Calculated properties

At the GGA-PBEsol level, AgAl2Cl8Cu (P-4, #81) shows a density of 2.684 g/cm³, a mean distance to the nearest neighbour of 2.200 Å, a lattice constant a of 5.583 Å, a lattice constant c of 10.10 Å and a mean distance from the Al site to its 4 nearest neighbours of 2.157 Å.
According to GGA-PBE, AlGa2P3 (P-3m1, #164) has a density of states within about 0.2 eV of the Fermi level of 0.494 states/eV per atom.
According to r²SCAN, Ti (Im-3m) has a density of states within about 0.2 eV of the Fermi level of 2.223 states/eV per atom and a mean Fermi velocity of 3.027 10⁵ m/s.
Experiment gives unstrained AlLaO3 (R-3c) a band gap of 5.6 eV (single crystal, optical measurement). According to HSE06@PBE, rhombohedral AlLaO3 (uniaxial strain ∥ [1-100]: +0.8%) has a calculated band gap of 5.39 eV.
According to GGA-PBEsol, Si4W3Zr (Pmm2, #25) (remark: doubtful) has a mean distance to the nearest neighbour of 2.547 Å, a lattice constant b of 7.655 Å and a lattice constant c of 5.184 Å.
At the r²SCAN level, Ge2MoNbSi2 (Pm, #6) ((001)-plane biaxial strain: -1.5%) shows a lattice constant a of 6.206 Å, a lattice constant b of 3.340 Å, a lattice constant c of 8.777 Å, a density of 7.125 g/cm³, a mean distance to the nearest neighbour of 2.539 Å and a shortest distance from Mo to its first shell of neighbours of 2.555 Å.
According to vdW-DF2, Ag3RhSn4 (P2/m, #10) has a volume of 26.5 Å³ per atom.
According to GGA-PBE, MgMnOSe (Pm, #6) has a shortest distance from Mg to its first shell of neighbours of 2.143 Å and a longest distance from Mg to its first shell of neighbours of 2.196 Å.
According to LAK, C3Hf2Zr (Cmmm, #65) has a density of states within about 0.4 eV of the Fermi level of 0.109 states/eV per atom.
According to LDA, Au3Cu3Sn2 (P-6m2, #187) ((0001) plane strained biaxially by +2%, remaining dimensions unchanged) has a density of states within about 0.2 eV of the Fermi level of 0.278 states/eV per atom.
According to MACE-MPA-0 (machine-learned potential), Ag5CuBi2 (Pmm2) has a shear modulus (Hill average) of 16.24 GPa, a Young's modulus (Hill average) of 44.93 GPa, a Poisson's ratio (Hill average) of 0.383, a longitudinal speed of sound in a polycrystal of 2.892 km/s, a transverse speed of sound in a polycrystal of 1.260 km/s and an elastic Debye temperature of 154.3 K.
According to GGA-PBE, Ba3Ti2SnO9 (P4/mmm) has a volume of 13.6 Å³ per atom.